Computed values

Calculations on TlAs in R-3m with DFT-r2SCAN yield a DOS at EF of 0.439 per eV per atom.
With DFT-HSE06, we obtain for the cobalt vanadium oxide CoVO₄ in Cmmm a calculated minimum direct energy gap of 0.76 eV and a crystal density of 5.35 g/cc.
Calculations on K2BaSnTe4 in I-42m with DFT-r2SCAN yield an electronic contribution to the dielectric constant from r2SCAN of 6.29.
With DFT-r2SCAN, we obtain for Na₄GeO₄ (sodium orthogermanate) in I-4 a crystal density of 2.40 g/cc and a cohesive energy of 3.92 eV per atom.
With DFT-r2SCAN, we obtain for HgPb₅Sn₂ intermetallic in P4/mmm an E_f of 0.07 eV per atom.
Calculations on BaPdBi2 in P4/nmm with r2SCAN+rVV10, from the optical spectrum yield a plasma frequency of the Drude term of 4.64 eV.
With DFT-r2SCAN, we obtain for LiGeCl₃ in R3c an E_f of -1.30 eV per atom.
Calculations on CsNaO2 in P63/mmc with DFT-r2SCAN yield a calculated electronic band gap of 2.05 eV.
With r2SCAN+D4, averaged at 300 K, we obtain for Cd₃Se₂Br₂ in Pmc2₁ an average effective mass of holes of 0.82 m₀.
Calculations on the magnesium mercury tantalum oxide Mg₇HgTa₄O₁₈ in P3 with r2SCAN+rVV10 yield a crystal density of 6.92 g/cc, an energy relative to competing phases of 26 meV per atom and a cohesive energy of 6.21 eV per atom.
With DFT-HSE06, we obtain for LuSF in Pnma a calculated electronic band gap of 3.79 eV.
With DFT-r2SCAN, we obtain for the terbium scandium sulfide TbSc₄S₅ in I4/m a r2SCAN logarithmically averaged phonon energy ħω_log of 13.7 meV, a r2SCAN London penetration depth λL in the clean limit of 45 nm, an intrinsic coherence length ξ0 from r²SCAN of 50 nm, a relative spread of the superconducting gap Δk across the Fermi surface in r2SCAN of 56 % and a λep⟨(ħω)²⟩ with the r²SCAN functional of 299 meV².
Calculations on the calcium yttrium arsenide CaY₅As₄ in P-3m1 with DFT-r2SCAN yield an atomic volume of 28.3 Å³ per atom.
Experiment gives YOs2 (C14, P63/mmc) a band gap of 0 eV (a metal, no gap). Calculations on YOs2 in Fd-3m with DFT-r2SCAN yield a calculated electronic band gap of 0.00 eV.
With r2SCAN+rVV10, we obtain for the rubidium silver tantalum sulfide RbAg₂TaS₄ in I-42m an E_f of -0.84 eV per atom.
With DFT-r2SCAN, we obtain for the lanthanum aluminum oxide La₃AlO₆ in Cmc2₁ a piezoelectric d coefficient for hydrostatic loading of 2.9 pC/N, a lowest eigenvalue of the piezoelectric strain tensor d_3jk (field along polar axis 3) of -1.0 pC/N, a maximum shear piezoelectric coefficient of 4.2 pC/N and a largest squared coupling factor of the thickness-shear mode of 0.5 %.
With DFT-r2SCAN, we obtain for the gadolinium iridium tin hydride GdIrSnH₂ in P6₃/mmc a crystal density of 10.65 g/cc, an energy relative to competing phases of 26 meV per atom, a cohesive energy of 4.45 eV per atom and a DOS at EF of 0.40 per eV per atom.
Measurements on SrCuSeF (P4/nmm) find an optical gap of 2.8 eV (at an unstated temperature, by optical transmission, on a film). With DFT-HSE06, we obtain for SrCuSeF in P4/nmm a calculated electronic band gap of 2.42 eV.
Experiment gives CuBr (F-43m) a refractive index of 2.117 (at 589.3 nm). Calculations on CuBr (copper(I) bromide) in P4/nmm with r2SCAN, of the electrons alone yield a refractive index (RI) of 2.086 and a n_max − n_min of 0.185.
With r2SCAN+rVV10, we obtain for Y₄CI₅ in C2/m an E_f of -1.32 eV per atom.
With r2SCAN+rVV10, we obtain for Rb2ThCl6 in P-3m1 a crystal density of 3.70 g/cc, an energy relative to competing phases of 40 meV per atom and a cohesive energy of 4.26 eV per atom.
With DFT-r2SCAN, we obtain for BeGeO₃ in Cc a total (electronic + ionic) dielectric constant of 6.4.
With DFT-r2SCAN, we obtain for the lithium chromium fluoride LiCrF₄ in Cmmm a crystal density of 3.54 g/cc, an energy relative to competing phases of 12 meV per atom and a cohesive energy of 4.56 eV per atom.
Calculations on the sodium copper hafnium sulfide NaCuHfS₃ in Cmcm with an independent-particle absorption spectrum (r2SCAN+rVV10, shifted to HSE06's gap) yield an optical anisotropy Δn (589 nm) of 0.275, a refractive index n (λ = 589 nm) of 2.97 and a calculated absorption onset relative to the band gap of 0.09 eV.
With r2SCAN with independent particles and HSE06's gap, at long wavelengths, we obtain for K₄TiSiS₆ in Cm (gap: HSE06, wavelength: 589, thickness: 500) a long-wavelength refractive index (IPA) of 1.96 and a long-wavelength birefringence in the independent-particle approximation of 0.141.
With DFT-r2SCAN, we obtain for Th₃GeC in Cmcm a crystal density of 10.60 g/cc, an energy relative to competing phases of 11 meV per atom, a cohesive energy of 6.42 eV per atom and a DOS at EF of 0.64 per eV per atom.
With rev-vdW-DF2, we obtain for ZrIBr in Pnma an atomic volume of 28.7 Å³ per atom.
With DFT-r2SCAN, we obtain for Zn₈BN in P3m1 a crystal density of 6.51 g/cc, an energy relative to competing phases of 33 meV per atom, a cohesive energy of 2.52 eV per atom and a DOS at EF of 0.15 per eV per atom.
Calculations on the lithium zinc tungsten nitride Li₂ZnW₂N₄ in P3m1 with DFT-HSE06 yield a calculated minimum direct energy gap of 1.44 eV.
With phonons alone in PBEsol, at 300 K, we obtain for the thorium ruthenium carbide ThRu₃C in Pm-3m a 300 K mean free path of conduction electrons of 17.3 nm.
With DFT-r2SCAN, we obtain for TiOI₂ in Imm2 an electron band mass of 1.16 m₀.
With DFT-HSE06, we obtain for the rubidium scandium oxide RbScO₂ in P6₃/mmc a calculated minimum direct energy gap of 5.59 eV.